Computed values

ordered ZnS₀.₅Se₀.₅ (space group Cm, #8), neutral selenium vacancy (site 1 of 3), 36-atom simulation cell, with respect to the elemental phases / r²SCAN / formation energy E_f: 3.81 eV
K₂NaCrF₆ (potassium sodium chromium fluoride) (space group Fm3̄m, #225), (110) slab, slab thickness = 5.8 Å / PBEsol / conduction band minimum below the vacuum level: 2.20 eV
Ta5TiC5Si (space group Cm) / BLYP / D(E) averaged from about 0.4 eV below to about 0.4 eV above E_F: 0.338 states/eV per atom
ErTiGe (space group P4/nmm) / PBEsol / cell volume per atom: 20.4 Å³ per atom [experiment: volume = 20.22 Å³/atom (diffraction)]